1. cubic AlLaO3 (space group Pm-3m), +3% uniaxial strain along [110]: r²SCAN cell volume per atom 11 Å³ per atom; vs experiment: unstrained AlLaO3 (Pm-3m): volume = 11.08 Å³/atom (diffraction)
2. ordered In0.5Ga0.5P0.5As0.5 (space group Pm), +2.4% biaxial strain in the (100) plane, other dimensions held: PBEsol (remark: doubtful: the gap is so narrow that the bands may be crossed or inverted) computed min. direct gap 0.103 eV
3. ordered W0.125Mo0.875N (space group P3m1), +1% biaxial strain in the (0001) plane: PBEsol cell volume per atom 10 Å³ per atom
4. ZrSnS4 (space group C2/m): LDA near-Fermi-level density of states (DOS, window half-width ≈ 0.4 eV) 0.164 states/eV per atom
5. Co3IrSi4 (space group R3): GFN1-xTB (tight binding) (remark: without LO-TO splitting) highest phonon wavenumber at q = 0 (without LO–TO splitting) 387 cm-1
6. ordered In0.5Al0.25Ga0.25S0.25Se0.75 (space group P3m1): PBE+D3(BJ) unit-cell parameter a 3.834 Å, lattice constant c 16.36 Å, density 4.748 g cm⁻³, average nearest-neighbour interatomic distance 2.535 Å, smallest first-neighbour distance of selenium 2.479 Å, maximum first-shell Se–neighbour separation r_max 2.622 Å
7. ordered Cd0.5Zn0.5S (space group Cm), +3.6% shear strain between [100] and [010]: GLLB-SC computed min. direct gap 2.824 eV
8. MoPt2-type VNi2, -0.75% biaxial strain in the (010) plane: MEAM (force field) (remark: doubtful: it relaxed to a cell whose proportions differ from the given one's by over 8%) E_strain 2.223 meV/atom, direction-averaged in-plane stress σip (positive for tension) -3.973 GPa
9. ordered Mg0.875Zn0.125O (space group P2/m), at 4.5 GPa: PBE0@PBE computed min. direct gap 6.449 eV
10. Cu3Co (space group Pmm2): PBEsol cell volume per atom 11 Å³ per atom
11. tetragonal PbTiO3 (space group P4mm): PBEsol (remark: doubtful) εs 77; vs experiment: static permittivity = 200 (ceramic, approximate)
12. Co3PdSi4 (space group R3): LDA (VWN) near-Fermi-level density of states (DOS, window half-width ≈ 0.2 eV) 0.430 states/eV per atom
13. Nb4VN5 (space group I4/m): SevenNet-l3i5 (machine-learned potential) compression modulus 293 GPa
14. LaRu3Si2 (space group P6/mmm), +1% biaxial strain in the (10-10) plane: PBEsol computed bandgap energy 0.0 eV; vs experiment: unstrained LaRu3Si2 (phase not stated): band gap = 0 eV (a metal, no gap)
15. W6FeNi (space group Pm-3): SevenNet-l3i5 (machine-learned potential) (remark: without LO-TO splitting) highest phonon wavenumber at q = 0 (without LO–TO splitting) 245 cm-1
16. C14 Laves phase TiFe2, -3% biaxial strain in the (0001) plane: PBEsol strain along the (0001) plane normal 2.663 %
17. ordered Si0.5Ge0.5 (space group P3m1): GW (G0W0@PBE) computed bandgap energy 0.9 eV; vs experiment: Si0.5Ge0.5 (alloy, amorphous): optical gap = 1.45 eV (film, hydrogenated a-Si,Ge:H, about 50 at.% Ge, glow discharge, Tauc plot)
18. Cu2ScGaO4 (space group P312): PBE cell volume per atom 12 Å³ per atom
19. CsAuSe (space group Cmcm), +3.6% uniaxial strain along [100]: PBE maximum first-shell Se–neighbour separation r_max 2.452 Å, mean transverse strain ε_trans -0.321 %
20. ZrVW (space group Imma): MS2 near-Fermi-level density of states (DOS, window half-width ≈ 0.2 eV) 1.147 states/eV per atom
21. Sr2TiPbO6 (space group P4/mmm): PBEsol heat of formation -2.4 eV atom⁻¹
22. LaSrAlTiO6 (space group F-43m): SevenNet-0 (machine-learned potential) cell volume per atom 12 Å³ per atom
23. RuNbO4 (space group I-4m2): MACE-MPA-0 (machine-learned potential) minimum optical phonon frequency ω_min at the Γ point (imaginary modes negative) -66.68 cm-1
24. wurtzite ZnO (space group P6_3mc): LAK cell volume per atom 12 Å³ per atom; vs experiment: volume = 11.90 Å³/atom (298 K, diffraction)
25. Lu4O3Te3 (space group Cm): PBE cell volume per atom 24 Å³ per atom
26. Ge3Si5 (space group Cm): PBEsol cell volume per atom 22 Å³ per atom
27. MgZnAsCl (space group P3m1): HSE06 computed bandgap energy 0.4 eV
28. cubic RbZnF3, +1% biaxial strain in the (110) plane: PBE+D3 E_strain 1.102 meV/atom, direction-averaged in-plane stress σip (positive for tension) 1.181 GPa
29. CuPt-ordered Ga0.5Al0.5As (space group R3m), +2% biaxial strain in the (0001) plane: PBE E_strain 8.175 meV/atom, direction-averaged in-plane stress σip (positive for tension) 2.751 GPa
30. Na2Te (space group P63/mmc): GW (G0W0@PBE) computed bandgap energy 2.1 eV
31. Hf2ZrVO8 (space group Cmmm): PET-OMat-S (machine-learned potential) minimum optical phonon frequency ω_min at the Γ point (imaginary modes negative) 78.72 cm-1
32. SiGeO4 (space group P21): r²SCAN computed bandgap energy 5.2 eV